At the HISS level, Ni2PtCo3Fe2 (No. 65) shows a computed energy band gap of 0.00 eV. According to DFT-HSE06, MoTiNb2 (No. 123) (+1% axial strain in the [001] direction) has a computed energy band gap of 0.00 eV. According to GW (G₀W₀@r²SCAN), Ag2ZnSiSSe3 (Cm) (-1.2% biaxial strain in the (001) plane) has a computed energy band gap of 2.00 eV. At the DFT-PBEsol level, Ti8CoIr (P21/m) (+1.5% shear strain between [001] and [100]) shows a computed energy band gap of 0.00 eV. At the HISS level, ordered TiTa0.5Nb0.5RuAl5 (No. 139) shows a computed energy band gap of 0.00 eV. At the RS-DDH level, ZrMo2O8 (zirconium molybdate) (No. 12) shows a computed energy band gap of 4.85 eV. According to PBEsol+DMFT, Zn2Fe2LaC (No. 123) (at the lattice parameters of LaRu2Zn2C) has a computed energy band gap of 0.00 eV. At the DFT-HSE06 level, cubic Hf3N4 (I-43d) (-1.2% uniaxial strain along [111]) shows a computed energy band gap of 1.95 eV. Measurements on unstrained Hf3N4 (I-43d) find a band gap of 1.8 eV (at an unstated temperature, by x-ray absorption and emission). According to DFT-HSE06, rock salt zinc oxide (No. 225) (-0.75% axial strain in the [001] direction) has a computed energy band gap of 2.69 eV. In the lab, unstrained ZnO (hexagonal, P63mc) shows a band gap of 3.35 eV. At the AM05 level, Pd3Co (No. 59) (++−− spin pattern) shows a computed energy band gap of 0.00 eV. According to r²SCANh, C34H28N4 (No. 12) (at p = 6 GPa) has a computed energy band gap of 1.50 eV. According to DFT-HSE06, SnV2Te4 (C2/m) has a computed energy band gap of 0.00 eV. At the DFT-HSE06 level, PdCs2F3Br (No. 38) (-0.75% biaxial strain parallel to (001)) shows a computed energy band gap of 3.44 eV. According to DFT-HSE06, Ta4IrCu3 (Pmmm) (+1.5% uniaxial strain along [010]) has a computed energy band gap of 0.00 eV. According to DFT-PBEsol, Ir10NbZr (No. 12) has a computed energy band gap of 0.00 eV. According to DFT-HSE06, Al4As3Sb (P-4m2) has a computed energy band gap of 1.68 eV. At the HSE12s level, NiPtBi3 (P21/m) (+1.5% uniaxial strain along [001]) shows a computed energy band gap of 0.00 eV. At the PBEsol+SOC level, Cd2NiC10N4O8H14Cl4 (No. 2) shows a computed energy band gap of 1.56 eV. According to DFT-r2SCAN, TiHgCu2S4 (No. 121) (under uniaxial strain of +2.25% in the [100] direction, other dimensions fixed) has a computed energy band gap of 0.42 eV. According to MGGAC, Cu2YMg (No. 194) has a computed energy band gap of 0.00 eV. According to DFT-HSE06, ScO2 (scandium dioxide) (No. 141) has a computed energy band gap of 0.00 eV. At the optPBE-vdW level, ordered AgSn0.5Si0.5Te2 (No. 1) (remark: doubtful: the gap is so narrow that the bands may be crossed or inverted) shows a computed energy band gap of 0.11 eV. According to DFT-HSE06, ordered Hf0.5Ti2.5C2 (No. 156) (at p = 8 GPa) has a computed energy band gap of 0.00 eV. At the DFT-HSE06 level, LiNa2PSe4 (No. 82) shows a computed energy band gap of 2.47 eV.